MgFeGaO4 (space group #74), neutral O vacancy (V_O), under oxygen-rich conditions; r2SCAN+U; defect formation energy 5.1 eV
Sc6In3O2 (space group I4/mmm); r2SCAN+rVV10; density 4.89 g/cm³; energy above competing phases 107 meV/atom; cohesive energy 4.99 eV/atom; states at Fermi level 0.43 per eV per atom
Cr12Rh17 (space group #217); r2SCAN meta-GGA; net moment 0.0 μB/atom
Pb2TmSbO6 (space group #148); HSE06 hybrid DFT; density 9.46 g/cm³; energy above competing phases 40 meV/atom
SrAl2Ge2 (space group #164); r2SCAN meta-GGA; energy of formation -0.5 eV/atom
Hf8C2O (space group #12), F interstitial (F_i); r2SCAN meta-GGA; binding energy of one added F atom 3.91 eV; volume that one added F atom takes up 4.2 Å³; change of the cell's net moment with one F atom added 0.00 μB
ScGa3N4 (space group #8), bands: hse06, direction: fastest, kelvin: 300, field: 100, length: 50; ensemble Monte Carlo (on r2SCAN's valleys corrected by HSE06); maximum drift velocity of electrons 2.90 10⁷ cm/s; field at which electrons reach 90% of their maximum velocity 130 kV/cm; field at the electrons' peak velocity 180 kV/cm; fall of the electrons' velocity between the field of its maximum and twice that field 48 %; drift velocity of electrons at 100 kV/cm 2.37 10⁷ cm/s; mean energy of electrons at 100 kV/cm 0.107 eV
B2 ScCd; r2SCAN meta-GGA; net moment 0.0 μB/atom
PbPtBr6 (space group C2/c), Ru on Pt's site; r2SCAN+rVV10, against HSE06's band edges; defect's donor level, below the conduction-band bottom 1.40 eV; defect's deepest level, from the nearer band edge 1.13 eV
Tl2Zr(BO3)2 (space group #166), (0001) surface plane; r2SCAN+rVV10; semilocal electron affinity 1.24 eV; semilocal ionisation energy 5.19 eV
Mg2In5 (space group #15); r2SCAN meta-GGA; density 6.04 g/cm³; energy above competing phases 47 meV/atom; cohesive energy 2.25 eV/atom; states at Fermi level 0.45 per eV per atom
Hf3SnN (space group #63), (010) surface plane; r2SCAN meta-GGA; surface energy 1.7 J/m2
Cd2Ga2O5 (space group #160); r2SCAN meta-GGA; density 6.53 g/cm³; energy above competing phases 175 meV/atom; cohesive energy 3.97 eV/atom
ZnMn3Te4 (space group #215); HSE06 hybrid DFT; calculated band gap 2.5 eV
HgAsO3 (space group #162); r2SCAN meta-GGA; electronic permittivity by r2SCAN 4.19
SrTi(BO3)2 (space group #148), ion: Cu, by: interstitial, directions: 1; r2SCAN (on a learned potential's structures, which DFT didn't relax again where its forces were small, with any size correction from that potential's own relaxations); migration barrier for interstitial Cu along the easiest path 0.08 eV
BiMg2O2(PO4) (space group #63); a hybrid's calculation of manganese's light (HSE06 ΔSCF on r2SCAN+U's structure, scaled to measurement); energy of Mn²⁺'s emission 1.56 eV
Tm4Ir7Ge6 (space group #229); r2SCAN meta-GGA; energy of the cheapest swap of two unlike atoms 2.42 eV
RbMn4Se8 (space group #166); r2SCAN meta-GGA (remark: the magnetic order is undecided); net moment 1.0 μB/atom
wurtz-stannite Ag2CdSiS4, substitutional Pd impurity at the Ag site (Pd_Ag); r2SCAN, against HSE06's band edges; defect's donor level, below the conduction-band bottom 1.62 eV; defect's deepest level, from the nearer band edge 0.89 eV; defect's acceptor level, above the valence-band top 1.32 eV; defect's classical barrier to capture 0.33 eV; peak energy of the acceptor's emission 0.81 eV
Bi2PdO4 (space group #130); HSE06 hybrid DFT; calculated least direct gap 2.11 eV; calculated band gap with spin-orbit coupling 1.43 eV
Fe3Ni3B2 (space group P21); r2SCAN+rVV10; energy of formation -0.2 eV/atom
rock-salt LaBi, (110) surface plane; r2SCAN meta-GGA; adsorption energy of whole H2 in r2SCAN -0.18 eV
SrPd2Tl2 (space group Pnma), (013) surface; r2SCAN meta-GGA; surface energy 0.7 J/m2